| formula | space group | case | theory | remark | result | experiment |
|---|---|---|---|---|---|---|
| MgCu6Al | P-6m2 | neutral Al-on-Cu antisite (site 1 of 2), 24-atom cell, from the pure elements | HSE06 | doubtful: it includes the strain energy of another functional's geometry | formation enthalpy 0.14 eV | - |
| Zn<sub>2</sub>SnCs<sub>2</sub>Te<sub>4</sub> | C2/m | - | GGA-PBEsol | - | theoretical electronic band gap 0.41 eV | - |
| copper aluminum diselenide | P4<sub>2</sub>/m | Zn<sub>Cu</sub>, 1-in-8 replacement | LDA | - | total magnetic moment per cell 1 μ_B; maximum local spin moment 0.465 μ_B | - |
| AlP<sub>3</sub> | - | thin film exposing the (10-11) face, thickness ~10 Å, Ge replacing the outermost Al atoms | GGA-PBEsol | - | average nearest-neighbour interatomic distance 2.286 Å; height difference Δz between the highest and lowest atoms 7.644 Å; nearest-neighbour distance from a substitution site to the rest of the slab 2.438 Å | - |
| L12 CuAu<sub>3</sub> | - | Fe<sub>Cu</sub>, 1-in-8 replacement | r²SCAN | - | density of electronic states g(E) within roughly 0.4 eV on either side of the Fermi level 0.354 states/eV per atom; spin polarization near E<sub>F</sub> -20.96 %; total magnetic moment per cell 3.348 μ_B; maximum local spin moment 3.387 μ_B | - |
| CuRu<sub>2</sub>Ti<sub>3</sub> | P4/mmm | - | optB88-vdW | - | density of electronic states g(E) within roughly 0.4 eV on either side of the Fermi level 0.691 states/eV per atom | - |
| U3Si | I4/mcm | - | PBEsol+SOC | - | density of electronic states g(E) within roughly 0.2 eV on either side of the Fermi level 2.277 states/eV per atom | - |
| Hf2Pt3Ni3 | P63/mmc | neutral Pt vacancy, 48-atom cell | AM05 | - | density of electronic states g(E) within roughly 0.4 eV on either side of the Fermi level 0.242 states/eV per atom | - |
| ZnPd<sub>5</sub> | P-62m | (10-10)-oriented surface, 4.1 Å thin film | r²SCAN | - | WF 4.47 eV | - |
| V3Mo2Pd | P4/mmm | Fe substituting for V (next to 4 Mo, 4 Pd and 6 V), 1 in 12 | r²SCAN | doubtful | spin polarization near E<sub>F</sub> 8.65 %; total magnetic moment per cell 6.048 μ_B | - |
| NbCuO<sub>3</sub> | P-1 | (0 1 0)-oriented surface, 4.5 Å thin film | HISS | - | theoretical min. direct gap 2.928 eV | bulk NbCuO3 (C2/m): smallest direct gap = 2.09 eV (powder, diffuse reflectance) |
| Ni<sub>4</sub>La<sub>2</sub>GeSb<sub>3</sub> | P-4m2 | Bi<sub>Sb</sub> (4-fold site), 1-in-12 replacement | HSE06 | doubtful: it includes the strain energy of another functional's geometry | energy of substitution 0.90 eV | - |
| Ni<sub>2</sub>MoTi<sub>3</sub> | P4/mmm | (1 1 0)-oriented surface, 4.4 Å thin film | SG4 | - | WF 4.13 eV | - |
| InMg<sub>2</sub>SbN<sub>4</sub> | Pmn2<sub>1</sub> | Au<sub>Mg</sub>, 1-in-8 replacement | sX-LDA | - | theoretical energy separation between the highest filled and lowest empty states 0.852 eV; total magnetic moment per cell 1 μ_B; maximum local spin moment 0.445 μ_B | - |
| CsHF | C2/m | K substituting for Cs, 1 in 8 | DD-RSH-CAM | - | theoretical widest DOS gap near the Fermi level E<sub>F</sub> 10.91 eV; theoretical energy separation between the highest filled and lowest empty states 10.91 eV | - |
| TiVRu | I4mm | W substituting for Ti, 1 in 9 | r²SCAN | - | energy of substitution 0.82 eV | - |
| MoWO<sub>6</sub> | Pm | two-dimensional crystal, 2-layer stack | rev-vdW-DF2 | - | cleaving energy 0.32 J/m² | - |
| ZnCdO<sub>2</sub> | Pna2<sub>1</sub> | (0 1 0)-oriented surface, 10.3 Å thin film | r²SCAN+D3(BJ)-ATM | - | surface energy σ 1.16 J/m² | - |
| PtNi3 | R-3m | (11-20) surface, 7.8 Å film | HSE06 | doubtful | WF 4.43 eV | - |
| Ga<sub>2</sub>RhSc<sub>3</sub> | P4/mmm | neutral Sc<sub>Ga</sub>, calculated in a cell of 24 atoms | HSE06 | - | density of electronic states g(E) within roughly 0.4 eV on either side of the Fermi level 0.554 states/eV per atom | - |
| ferric arsenate | C2 | Co<sub>Fe</sub>, 1-in-4 replacement | DD-RSH-CAM | doubtful | theoretical widest DOS gap near the Fermi level E<sub>F</sub> 6.899 eV | - |
| MnSc<sub>2</sub>Mg<sub>2</sub>S<sub>6</sub> | - | thin film exposing the (110) face, around 10 Å in thickness, indices relative to the ordered structure's axes | GGA-PBEsol | - | magnetic moment 0.45 μ_B/atom | - |
| 2H-BaNiO3 | P63/mmc | Cu substituting for Ni, 1 in 6 | HSE06 | doubtful | theoretical widest DOS gap near the Fermi level E<sub>F</sub> 1.112 eV | - |
| InZnMg | P-6m2 | (11-20)-oriented surface, 13.9 Å thin film | HSE06 | - | WF 4.06 eV | - |